When CsBeAs in P-6m2 is calculated with PET-MAD-S 1.6 (machine-learned potential), the bulk modulus is 38 GPa.
When LuCuGe in P63mc is calculated with HISS+SOC, the density of states within about 0.2 eV of the Fermi level is 0.081 states/eV per atom.
We ran AK13 on ordered Ba0.5Sr0.5CdF4 in Cm (remark: doubtful) and found that its hole mass (harmonic mean over directions) is 3.112 m_e.
We ran DFT-PBEsol on rhombohedral Al4C3 (-1% (10-10) biaxial strain) (remark: without LO-TO splitting) and found that its highest zone-center phonon is 882 cm-1. In the lab, unstrained Al4C3 (R-3m) shows a highest zone-centre phonon of 864.4 cm⁻¹ (powder, Raman).
When NaAlSe2 in I-42d is calculated with DFT-PBEsol, the static dielectric constant is 8.
When CaMgAu2In2 in P-3m1 is calculated with DFT-PBEsol, the formation energy is -0.5 eV/atom.
We ran r²SCAN+rVV10 on Sn2CrMoS8 in P3m1 (remark: not the ground state) and found that its theoretical band gap is 0.0 eV.
When L12 TiIr3 is calculated with SCAN, the formation energy is -0.9 eV/atom.